Computed values

CdHgSSe (P3m1, No. 156) / PET-OMat-S (machine-learned potential) (remark: without LO-TO splitting) / highest optical phonon frequency at Γ 266 cm^-1
ordered Ge0.75Sn0.25 (R3m, No. 160) / DFT-r2SCAN (remark: without LO-TO splitting) / highest optical phonon frequency at Γ 272 cm^-1
Cd2Hg4STe5 (P3m1, No. 156), +0.5% uniaxial strain along [1-100] / DFT-r2SCAN (remark: without LO-TO splitting) / highest optical phonon frequency at Γ 262 cm^-1
cadmium titanium oxide (Cmc21, No. 36) / DFT-r2SCAN (remark: without LO-TO splitting) / highest optical phonon frequency at Γ 705 cm^-1; vs observed: CdTiO3 (R-3): highest zone-centre phonon 694 cm⁻¹ (powder, Raman spectroscopy)
SrZrPd2 (P4/mmm, No. 123), -0.5% biaxial strain in the (001) plane / DFT-r2SCAN (remark: doubtful: the k-mesh, or the interpolation on it, may be too coarse; without LO-TO splitting) / highest optical phonon frequency at Γ 178 cm^-1
antiperovskite Ca3SnO (Pm-3m, No. 221), +1.5% biaxial strain in the (110) plane / DFT-PBEsol (remark: without LO-TO splitting) / highest optical phonon frequency at Γ 291 cm^-1
Fe2Pd4CuPt (Cmmm, No. 65) / EAM (force field) (remark: without LO-TO splitting) / highest optical phonon frequency at Γ 243 cm^-1
Mg2Zr2Hg (I4/mmm, No. 139) / DFT-r2SCAN (remark: without LO-TO splitting) / highest optical phonon frequency at Γ 263 cm^-1